First-principles data

Calculations on Na2ZrGe2O7 (P-1) with DFT-HSE06 yield a calculated widest gap near the Fermi level of 5.681 eV and a calculated gap between filled and empty levels of 5.681 eV.

Calculations on Sr incorporated on the Cs sublattice (SrCs) (5-fold site) in triclinic Cs$_3$MnO$_3$ (P1, no. 1) (1/12 substitution) with HISS yield a calculated widest gap near the Fermi level of 2.429 eV, a calculated gap between filled and empty levels of 1.104 eV, a net spin moment of the cell of 1 μB and a largest spin moment on one atom of 3.376 μB.

With DFT-HSE06, we obtain for neutral Sb on the Bi site (SbBi) in orthorhombic Rb$_4$Au$_2$SbBi (Amm2, no. 38) (32-atom simulation cell) a calculated widest gap near the Fermi level of 1.641 eV and a calculated gap between filled and empty levels of 1.641 eV.

With r²SCAN+D3(BJ), we obtain for La incorporated on the Y sublattice (LaY) in trigonal YF$_3$ (P-3c1, no. 165) (1/6 substitution) a calculated widest gap near the Fermi level of 7.400 eV and a calculated gap between filled and empty levels of 7.400 eV.

With HLE17, we obtain for a neutral O vacancy in a sheet of AlOCl (24-atom cell) a calculated widest gap near the Fermi level of 4.426 eV and a calculated gap between filled and empty levels of 4.426 eV.

With DFT-PBEsol, we obtain for Sn incorporated on the Al sublattice (SnAl) in tetragonal ScAl$_2$N$_3$ (I-4m2, no. 119) (1/10 substitution) a calculated widest gap near the Fermi level of 2.309 eV and a calculated gap between filled and empty levels of 0.000 eV.

Calculations on wolframite-type MgMoO$_4$ (P2/c, no. 13) with GW (G0W0@r²SCAN) yield a calculated widest gap near the Fermi level of 4.240 eV and a calculated gap between filled and empty levels of 4.240 eV. Experiment gives MgMoO4 (C2/m) a band gap of 4.97 eV (single crystal, optical absorption edge).

Calculations on monoclinic Hf$_3$ZrS$_7$Se (Pm, no. 6) with HSE06+D3(BJ) yield a calculated widest gap near the Fermi level of 1.585 eV and a calculated gap between filled and empty levels of 1.585 eV.

With DD-r²SCANH, we obtain for Ga incorporated on the Zn sublattice (GaZn) (4-fold site) in triclinic CrZnSF$_5$ (P1, no. 1) (1/4 substitution) a calculated widest gap near the Fermi level of 3.928 eV, a calculated gap between filled and empty levels of 3.928 eV, a net spin moment of the cell of 11 μB and a largest spin moment on one atom of 2.600 μB.

Calculations on Br incorporated on the Cl sublattice (BrCl) (site 1 of 3) in monoclinic WCl$_4$ (C2/m, no. 12) (1/24 substitution) with DFT-r2SCAN yield a calculated widest gap near the Fermi level of 0.903 eV and a calculated gap between filled and empty levels of 0.348 eV.

With TM, we obtain for Mg incorporated on the Pt sublattice (MgPt) in tetragonal PtS (6.25% Mg-doped) a calculated widest gap near the Fermi level of 0.584 eV and a calculated gap between filled and empty levels of 0.584 eV. Experiment gives undoped PtS (tetragonal, B17, P42/mmc) an optical gap of 0.8 eV (polycrystal).

Calculations on triclinic InGa$_5$Sb$_6$ (P1, no. 1) with DFT-HSE06 yield a calculated widest gap near the Fermi level of 0.566 eV and a calculated gap between filled and empty levels of 0.566 eV.